DFT results

We ran r2SCAN meta-GGA on Ni3GeS4 (Pmm2) and found that its mass density is 4.710 g/cc and its mean NN distance is 2.180 Å.
When orthorhombic C2Cl4N3P (Cmcm) (under an applied pressure of 8 GPa) is calculated with r2SCAN+D3(BJ)-ATM, the calculated bandgap is 3.5 eV.
When monoclinic HfY5N6 (C2/m) (under an applied pressure of 15 GPa) is calculated with MS0, the D(E) averaged from about 0.4 eV below to about 0.4 eV above EF is 0.113 states/eV per atom.
We ran EAM (force field) on cubic NiFe (Pm-3m) and found that its average volume per atom is 12 Å3/atom. Measurements on NiFe (P4/mmm) find a volume of 11.49 Å³/atom (diffraction).
When rhombohedral Be4RbP3 (R-3m) is calculated with HSE06 hybrid DFT, the calculated lowest direct band-gap energy E_dir is 1.992 eV.
When monoclinic HfBaAs2O8 (C2/m) is calculated with r2SCAN meta-GGA, the average volume per atom is 16 Å3/atom.
When orthorhombic Al2Ga5N7 (Imm2) (ordered, space group Imm2, 48% unlike pairs) is calculated with SOGGA (remark: doubtful: it includes the strain energy of another functional's geometry), the energy difference ΔE with respect to the Imm2 arrangement having 29% dissimilar-atom pairs is -0.868 meV/atom.
We ran r2SCAN meta-GGA on trigonal GaAgS2 (P3m1) (at the lattice parameters of AgAlS2) and found that its c33 is 202.7 GPa, its c44 is 13.82 GPa, its isotropic Poisson ratio (VRH) is 0.369, its polycrystalline longitudinal elastic wave velocity vl is 4.830 km/s, its aggregate shear-wave velocity VS is 2.197 km/s and its θD^el is 279.6 K. When unstrained GaAgS2 (I-42d) is measured, the Poisson's ratio is 0.37 and the Debye temperature is 255 K (single crystal).
We ran PET-OMat-S (machine-learned potential) on monoclinic Al4Se3S2 (C2/m) and found that its lowest Γ-point phonon frequency excluding acoustic modes (imaginary reported as negative) is 88.12 1/cm.
We ran MS2 on orthorhombic NiGe3S4 (Pmmm) (at the lattice parameters of SnGe3S4) and found that its calculated bandgap is 0.0 eV.
When orthorhombic In3Cr2Hf3 (Immm) is calculated with GGA-PBEsol (remark: not the ground state; without LO-TO splitting), the highest optical phonon frequency at Γ is 233 1/cm.
We ran WC on tetragonal CdCuGe2As4 (I-4) ((001) in-plane biaxial strain of -1.2%) (remark: doubtful: the average over energy may be far from the value at the Fermi level itself, and can even change the other way) and found that its D(E) averaged from about 0.2 eV below to about 0.2 eV above EF is 0.441 states/eV per atom.
When orthorhombic ordered Sn0.5Ge0.5TlP2 (Fmm2) is calculated with r2SCAN meta-GGA, the mass density is 5.982 g/cc, the mean NN distance is 2.456 Å, the a is 8.017 Å, the unit-cell parameter b is 9.434 Å, the length of lattice vector c is 10.63 Å and the ⟨d⟩ from the Tl site to its 4 NNs is 2.653 Å.
We ran MACE-MPA-0 (machine-learned potential) on BaSi4O9 (C2) and found that its average volume per atom is 12 Å3/atom.
We ran SevenNet-0 (machine-learned potential) on Heusler GaRu2Ti and found that its polycrystalline longitudinal elastic wave velocity vl is 5.436 km/s, its aggregate shear-wave velocity VS is 2.443 km/s and its θD^el is 338.3 K.
We ran r2SCAN+D3(BJ) on Hf2VS2Se4 (P-3m1) (+0.8% uniaxial strain along [0001]) and found that its D(E) averaged from about 0.2 eV below to about 0.2 eV above EF is 0.235 states/eV per atom, its spin polarisation in the vicinity of the Fermi level is 77.72 %, its largest atomic spin magnetic moment is 1.417 μ_B, its strain energy per atom is 0.127 meV/atom and its axial stress under uniaxial loading (tensile positive) is 0.257 GPa.
We ran GGA-PBEsol on tetragonal Co4FeCr3 (I4/mmm) ((001) in-plane biaxial strain of +1.5%) (remark: doubtful) and found that its magnetization M is 0.0 Bohr magnetons per atom.
When trigonal Mg4BC (P-3m1) (ordered, space group P-3m1, 0% unlike pairs) is calculated with r2SCAN meta-GGA, the formation energy per atom is 0.3 eV/atom.
When monoclinic PNO2F6 (C2/m) (under an applied pressure of 1 GPa) is calculated with rev-vdW-DF2, the average volume per atom is 11 Å3/atom.
We ran AM05 on orthorhombic ordered Mg0.5Zn0.5Se (Aem2) and found that its calculated bandgap is 1.8 eV.
We ran PET-OMat-S (machine-learned potential) on tetragonal Rh5HfY4 (P4/mmm) and found that its lowest Γ-point phonon frequency excluding acoustic modes (imaginary reported as negative) is 37.52 1/cm.
We ran RPA@PBEsol on TaCrIrNi (Pmmm) (remark: doubtful: it includes the strain energy of another functional's geometry) and found that its formation energy per atom is -0.3 eV/atom.
We ran r2SCAN meta-GGA on monoclinic ordered Ba0.5Sr0.5NiSn (Cm) and found that its average volume per atom is 27 Å3/atom.
We ran PBEsol+SOC on ZrRu2N (P4/nmm) and found that its magnetization M is 0.1 Bohr magnetons per atom.